Simulation summary

NaLiSO (P3m1)
functional: SevenNet-0 (machine-learned potential)
volume: 16.5 Å³ per atom

ordered Ga1.5In0.5O3 (R3)
functional: r²SCAN
elastic constant C33: 316.9 GPa
elastic constant C44: 77.19 GPa
Poisson's ratio (Hill average): 0.315
longitudinal speed of sound in a polycrystal: 7.006 km/s
transverse speed of sound in a polycrystal: 3.640 km/s
elastic Debye temperature: 556.6 K

hexagonal antiperovskite NaBa3N
functional: WC
density of states within about 0.2 eV of the Fermi level: 0.789 states/eV per atom

TaNbMo2Al12 (Pmmm)
functional: r²SCAN
density of states within about 0.4 eV of the Fermi level: 0.370 states/eV per atom

Ti2CuAl (Pmmm), +4.5% shear strain between [001] and [100]
functional: GGA-PBE
computed band gap: 0.00 eV

PrAu2Al2 (P4/nmm), +1.5% biaxial strain in the (110) plane
functional: SevenNet-l3i5 (machine-learned potential)
energy relative to the unstrained cell: 2.700 meV/atom
mean in-plane stress, positive in tension: 1.397 GPa

NbAs (I41md), +3% uniaxial strain along [100], other dimensions held
functional: PET-OMat-S+D3(BJ) (machine-learned potential)
remark: without LO-TO splitting
highest zone-center phonon frequency: 271 cm⁻¹
experimental value: unstrained NbAs (non-centrosymmetric body-centred tetragonal (NbAs type), I41md): highest zone-centre phonon = 268.2 cm⁻¹ (single crystal, 300 K, polarized micro-Raman)

ScTlMo2O8 (P-3m1), +1.2% uniaxial strain along [0001]
functional: GGA-PBEsol
remark: doubtful
mean electron effective mass: 1.32 electron masses

Mn6AuGaC2 (P4/mmm), +1% biaxial strain in the (100) plane, other dimensions held
functional: GGA-PBE
mean distance to the nearest neighbour: 2.116 Å
shortest distance from C to its first shell of neighbours: 1.952 Å
longest distance from C to its first shell of neighbours: 1.983 Å

MnGaS2I (P2/m), on the lattice of MnGaSe2I
functional: GGA-PBE
net magnetic moment: 0.00 μB per atom

Y2Se2HI (Pmm2), -3% biaxial strain in the (010) plane
functional: PET-MAD-S 1.6 (machine-learned potential)
energy relative to the unstrained cell: 13.52 meV/atom
mean in-plane stress, positive in tension: -3.138 GPa

Sc2FeSe4 (Fd-3m)
functional: LDA
net magnetic moment: 0.57 μB per atom

Li2TaSbO6 (R3)
functional: PET-OMat-S (machine-learned potential)
bulk modulus: 141 GPa

PbSnHf2O6 (P4/mmm)
functional: GGA-PBEsol
remark: doubtful
hole mass (harmonic mean over directions): 0.427 m_e

HfGeO4 (I4_1md)
functional: GGA-PBE
shear modulus (Hill average): 96.89 GPa
Young's modulus (Hill average): 249.3 GPa
elastic constant C11: 373.8 GPa
elastic constant C12: 26.35 GPa
elastic constant C13: 138.0 GPa

NiRuCuAl (F-43m)
functional: MACE-MPA-0 (machine-learned potential)
shear modulus (Hill average): 47.13 GPa
Young's modulus (Hill average): 129.6 GPa
elastic constant C11: 188.0 GPa
elastic constant C12: 163.9 GPa
elastic constant C44: 106.3 GPa
Poisson's ratio (Hill average): 0.374